First-principles data

crystal & space group & case & functional & remark & average volume per atom [A^3/atom] & measured \\
\hline
Cu3Si & Cmmm & - & PBEsol & - & 11.6 & - \\
Ni4N & Pm-3m & +2.4% biaxial strain in the (001) plane & r2SCAN & - & 10.4 & - \\
O1 Ra4 S3 & C2/m & - & HSE06 & - & 31.8 & - \\
Al2Se2Te & I41md & at 4 GPa & PET-OMat-S (machine-learned potential) & - & 25.8 & - \\
Cl6 Ge2 Sr1 & C2/m & - & r²SCAN+rVV10 & - & 26.7 & - \\
InGaO3 & R3c & -0.75% biaxial strain in the (0001) plane & r2SCAN & - & 10.9 & unstrained InGaO3 (P63/mmc): volume = 11.42 Å³/atom (diffraction) \\
Ag2 Ge1 S4 Zn1 & Pc & - & BEEF-vdW & - & 22.7 & - \\
Y2ZrIn2 & Immm & - & PBEsol & - & 26.3 & - \\
Bi1 Ge1 Rb2 Sb1 Sn1 & Cm & - & PET-OMat-S+D3(BJ) (machine-learned potential) & - & 37.0 & - \\
scheelite ScVO4 & - & -0.75% (001) biaxial strain & SevenNet-0+D3(BJ) (machine-learned potential) & - & 10.5 & unstrained ScVO4 (I41/amd): volume = 11.72 Å³/atom (diffraction) \\
RuCoNi2Si8 & P4/mmm & - & HSE06 & - & 13.2 & - \\
HfCoZn & Cmcm & - & r²SCAN+SOC & - & 14.8 & - \\
Au1 O2 Sc1 & R-3m & - & HSE06 & - & 13.9 & - \\
Al1 Cu1 Ta2 & I4/mmm & - & PET-OMAD-S (machine-learned potential) & - & 15.4 & - \\
Ba1 Ir1 Ni1 O6 Sr1 & F-43m & - & AM05 & - & 12.3 & - \\
As1 Co2 Ni2 P1 & Imma & - & PBEsol & - & 11.4 & - \\
Al2 Ni1 Pt1 & P4/mmm & uniaxial strain ε = -0.8% along [001] & rVV10 & - & 13.7 & - \\
Au1 Rh1 & I4_1/amd & - & PBEsol & - & 15.3 & - \\
O6 Pb1 Ru1 Te1 & P312 & - & CAM-B3LYP & - & 14.4 & - \\
Al2 Co2 Ti1 & I4/mmm & - & MACE-MPA-0 (machine-learned potential) & doubtful: it relaxed to a cell whose proportions differ from the given one's by over 8% & 13.5 & - \\
BaAgZn2Ga & Imm2 & at 4 GPa & PET-OMAD-S (machine-learned potential) & - & 20.5 & - \\
Au2 Ir2 Ni1 & R-3m & - & optPBE-vdW & - & 15.4 & - \\
InGa2P3 & C2/m & - & r²SCAN+D4 & - & 21.8 & - \\
La6ZnGaIn4 & I4/mmm & - & HSE06 & - & 29.6 & - \\